formula, symmetry, case, theory, remark, result, experimental value
intermetallic RhAl3, P4/nmm, -, DFT-PBEsol, -, bulk modulus 117 GPa, -
In2AlGaN3As, Pm, -, DFT-PBEsol, -, volume 15.5 Å³/atom, -
intermetallic HfV5, Cmmm, on the lattice of NbV5, DFT (r2SCAN), -, "density of states within about 0.2 eV of the Fermi level 1.594 states/eV per atom; Drude plasma energy (mean over directions) 5.413 eV; resistivity times mean free path, ρλ (mean over directions) 5.633 10⁻¹⁶ Ω m²", -
Sr6SnO8 (strontium tin oxide), Fm-3m, -, hybrid DFT (HSE06), -, calculated band gap 3.97 eV, -
As1 Ga4 P2 Sb1, P3m1, -, CAM-B3LYP, -, calculated band gap 2.81 eV, -
C1 O2, R-3m, at 3 GPa, r2SCAN+D3(BJ), without LO-TO splitting, highest zone-center phonon frequency 2349 cm-1, "C1 O2 (alpha-C1 O2 (cubic), Pa-3): highest zone-centre phonon = 2344 cm⁻¹ (film, 65 K, infrared transmission spectroscopy)"
Cu2 Ge1 Se3 Te1 Zn1, Cm, -, hybrid DFT (HSE06), doubtful, calculated smallest direct gap 0.698 eV, -
LiTlHfF6 (lithium thallium hafnium fluoride), P312, -, DFT (r2SCAN), -, lowest optical phonon at the zone centre (negative if imaginary) 46.04 cm⁻¹, -
S2 Se1 Zn3, Immm, -, MACE-MPA-0 (machine-learned potential), without LO-TO splitting, highest zone-center phonon frequency 237 cm-1, -
ScIn2AlN4 (scandium indium aluminum nitride), Amm2, -, DFT-PBEsol, -, lowest optical phonon at the zone centre (negative if imaginary) 84.88 cm⁻¹; mean electronic relative permittivity 6.799; mean lattice thermal conductivity at 300 K 52.30 W/(m K); mean lattice thermal conductivity at 300 K with a single isotope of each element 52.62 W/(m K); long-wavelength refractive index (mean over directions) 2.608, -
Cd1 Hg3 Se1 Te3, Cm, -, PET-OMat-S (machine-learned potential), -, transverse speed of sound in a polycrystal 1.425 km/s; elastic Debye temperature 145.2 K, -
BaCaPdO4, P2/m, -, DFT-PBEsol, -, volume 16.4 Å³/atom, -
KO2Cl, C2/c, -, DFT-PBEsol, doubtful, hole mass (harmonic mean over directions) 4.222 m_e, -
MgPb2S3 (magnesium lead sulfide), Immm, -, DFT (r2SCAN), -, lattice constant a 3.969 Å; lattice constant b 5.823 Å; lattice constant c 12.34 Å; density 6.228 g/cm³; mean distance to the nearest neighbour 2.751 Å, -
In1 O4 P1, I-4, -, DD-r2SCANH, -, calculated band gap 7.99 eV, "In1 O4 P1 (orthorhombic, Cmcm): band gap = 4.5 eV"
BaSr2Mg, P4mm, -, hybrid DFT (HSE06), doubtful: it includes the strain energy of another functional's geometry, formation energy -0.02 eV/atom, -
Ti6TaAlC4 (titanium tantalum aluminum carbide), P-6m2, -, r2SCAN+D3(BJ)-ATM+SOC, -, density of states within about 0.4 eV of the Fermi level 0.453 states/eV per atom, -
B2 C1 La1 Rh2, I4/mmm, -, r2SCAN+rVV10, -, calculated band gap 0.00 eV, -
LiSc2TaO6, R3, "+2.25% biaxial strain in the (0001) plane, other dimensions held", hybrid DFT (HSE06), without LO-TO splitting, highest zone-center phonon frequency 741 cm-1, -
LuNi2Si2, I4/mmm, +2% uniaxial strain along [100], PET-OMat-S (machine-learned potential), -, lowest optical phonon at the zone centre (negative if imaginary) 130.0 cm⁻¹, -
K3TeO4Cl, P-43m, -, MACE-MPA-0 (machine-learned potential), -, formation energy -1.67 eV/atom, -
CuSnAs2 (copper tin arsenide), I-42d, -, optPBE-vdW, -, formation energy 0.00 eV/atom, -
Ge1 S1 Se1 Sn1, R3m, -, PET-OMAD-S (machine-learned potential), -, elastic constant C44 37.88 GPa; Poisson's ratio (Hill average) 0.264; longitudinal speed of sound in a polycrystal 3.810 km/s; transverse speed of sound in a polycrystal 2.158 km/s; elastic Debye temperature 251.9 K, -
W2SiGe, Pmmm, -, hybrid DFT (HSE06), -, formation energy 0.43 eV/atom, -
RbFeTe2 (rubidium iron telluride), C2/c, -, GAM, -, net magnetic moment 0.00 μB/atom, -
HfPtNiCu, Pmmm, -, DFT-PBEsol, -, phonon-limited resistivity at 300 K 29.6 μΩ cm, -
Ni3Si (nickel silicide), Pm-3m, +2.25% shear strain between [110] and [001], WC, without LO-TO splitting, highest zone-center phonon frequency 350 cm-1, -
NaAgO, Cmme, -, DFT-PBEsol, -, bulk modulus 60 GPa, -
C1 Mo1 N1 Ti1, P31m, on the lattice of HfMoCN, DFT (r2SCAN), -, density of states within about 0.4 eV of the Fermi level 0.469 states/eV per atom, -
MnCoZn4, P4/mmm, -1% uniaxial strain along [100], vdW-DF2, -, density of states within about 0.2 eV of the Fermi level 0.552 states/eV per atom; spin polarisation near the Fermi level -17.86 %; largest spin moment on one atom 2.452 μB, -
H3 Li1 S2, C2/m, -, SevenNet-0+D3(BJ) (machine-learned potential), -, shear modulus (Hill average) 4.68 GPa; Young's modulus (Hill average) 12.94 GPa; highest zone-centre vibration of the computed cell 2706 cm⁻¹; Poisson's ratio (Hill average) 0.384, -
Zr2CoIr3In2, C222, +3% biaxial strain in the (010) plane, mBEEF, -, density of states within about 0.2 eV of the Fermi level 0.283 states/eV per atom; spin polarisation near the Fermi level 48.33 %; largest spin moment on one atom 1.609 μB, -